First-principles data

Calculations on TiTaNb2N4 (P4/mmm) (at 6 GPa) with r²SCAN yield a calculated energy band gap of 0.00 eV.
With MACE-MPA-0 (machine-learned potential), we obtain for Nb2W3C2N3 (P-6m2) (-1% biaxial strain in the (0001) plane) an elastic strain energy of 4.361 meV/atom and a direction-averaged in-plane stress σip (positive for tension) of -7.014 GPa.
With GGA-PBEsol, we obtain for Mg3HfSn2O9 (P4/mmm) a direction-averaged hole mass mh (harmonic mean) of 1.633 m_e.
Calculations on GaAlN2 (P3m1) (-1.6% biaxial strain in the (0001) plane) with GW (G0W0@LDA) yield a calculated energy band gap of 4.24 eV.
Calculations on Tl3AsSe3 (thallium arsenic selenide) (R3m) with r²SCAN yield an average electron effective mass of 0.35 m_e.
Calculations on PbSiGe6 (Amm2) (-0.8% uniaxial strain along [010]) with SCAN yield a calculated energy band gap of 0.00 eV.
Calculations on SrSnO3 (strontium stannate) (I4/mcm) (on the lattice of SrTiO3) with WC yield a calculated energy band gap of 2.68 eV. Experiment gives unstrained SrSnO3 (perovskite, Pnma) an optical gap of 4.06 eV.
Calculations on ZnSnO2 (P4mm) with DFT-LDA yield a calculated Eg^dir of 1.787 eV.
Calculations on MnFeNi2 (Pmmm) (-3.6% biaxial strain in the (001) plane) with SevenNet-l3i5 (machine-learned potential) yield a mean atomic volume of 10.8 Å³/atom.
With GGA-PBEsol, we obtain for NiRuAl2 (P4/mmm) (remark: without LO-TO splitting) a highest optical phonon frequency at Γ of 386 cm⁻¹.
With r²SCAN, we obtain for LaCu2 (P6/mmm) a heat of formation of -0.21 eV/atom.
With GGA-PBEsol, we obtain for GeSiN2O (Cc) (-1% uniaxial strain along [010]) an average electron effective mass of 0.43 m_e.
With HSE06@PBE, we obtain for Na3Li3Cl4I2 (P2/m) a calculated Eg^dir of 3.969 eV.
Calculations on Mg2CdHgTe4 (Cm) (+1.5% biaxial strain in the (001) plane) with mBJ yield a direction-averaged hole mass mh (harmonic mean) of 0.392 m_e.
With HSE06@PBE, we obtain for CdZnS2 (P-4m2) (+2.25% biaxial strain in the (001) plane) a calculated Eg^dir of 2.515 eV.
Calculations on an ultrathin sheet of ZrSnSe2Te2 with GGA-PBEsol yield a density of electronic states g(E) within roughly 0.2 eV on either side of the Fermi level of 0.264 states/eV per atom.
Calculations on VC (vanadium carbide) (P-6m2) with DFT-LDA yield a total magnetic moment per atom of 0.00 μ_B/atom.
Calculations on wurtzite aluminum antimonide with r²SCAN yield a calculated energy band gap of 1.40 eV. In the lab, AlSb (zincblende, F-43m) shows a band gap of 1.58 eV (300 K).
With PET-OMAD-S+D3(BJ) (machine-learned potential), we obtain for γ-GaSe (R3m) (+2.4% biaxial strain in the (0001) plane, other dimensions held) a wavenumber of the lowest-lying optical phonon at the Brillouin zone centre (negative if imaginary) of 52.03 cm⁻¹.
Calculations on Al6PAs2Sb3 (P3m1) (+1.5% biaxial strain in the (0001) plane) with DFT-LDA yield an average electron effective mass of 0.23 m_e.
Calculations on CoAl3 (Pm-3m) (-3% uniaxial strain along [111]) with MEAM (force field) yield a mean atomic volume of 13.6 Å³/atom.
Calculations on FeZnSi2O6 (C2/c) with PBE+U yield a heat of formation of -2.62 eV/atom.
With GGA-PBEsol, we obtain for KMgP (P4/nmm) a mass density of 2.137 g/cm^3, an average distance from each atom to its closest neighbor of 2.875 Å, a unit-cell parameter a of 4.419 Å, a lattice parameter c of 7.509 Å and an avg. NN distance at the P site (4 neighbors) of 2.624 Å. In the lab, it shows a = 4.446, c = 7.544 Å.
Calculations on Ga4Al2P3As3 (P3m1) (+0.5% uniaxial strain along [11-20]) with GGA-PBEsol yield a mean atomic volume of 21.5 Å³/atom.
With PET-MAD-S 1.6 (machine-learned potential), we obtain for In2B3N5 (C2) a wavenumber of the lowest-lying optical phonon at the Brillouin zone centre (negative if imaginary) of 101.6 cm⁻¹.
Calculations on SrCaTi2O6 (Fm-3m) with SCAN yield an average electron effective mass of 0.59 m_e.
With GGA-PBE, we obtain for CrFe3O6 (R3) a unit-cell parameter a of 5.017 Å, a lattice parameter c of 13.81 Å, a mass density of 5.220 g/cm^3, an average distance from each atom to its closest neighbor of 1.936 Å, a shortest Cr nearest-neighbour distance of 1.932 Å and a longest center-to-vertex distance in the Cr coordination polyhedron of 2.006 Å.
With PBE+U, we obtain for IrSbFe2O6 (Cmc2_1) a mean atomic volume of 16.5 Å³/atom.
Calculations on FeCo2Ni (P4/mmm) with MS2 yield a density of electronic states g(E) within roughly 0.2 eV on either side of the Fermi level of 0.723 states/eV per atom, a mean magnitude of the group velocity on the Fermi surface of 3.791 10⁵ m/s, a spin polarization near EF of -58.76 % and a maximum site-projected spin moment of 2.725 μB.
With DFT-LDA, we obtain for Mg2ZrSnO6 (P4/mmm) an average electron effective mass of 0.26 m_e.
With PBE+U, we obtain for wolframite-type manganese molybdate a unit-cell parameter a of 4.850 Å, a unit cell dimension b of 5.836 Å, a lattice parameter c of 5.041 Å and a cell angle beta (conventional cell) of 91.10 deg.
Calculations on Sr2HfSnO6 (I4/m) (-3% biaxial strain in the (001) plane) with HSE06@PBE yield a calculated energy band gap of 6.41 eV.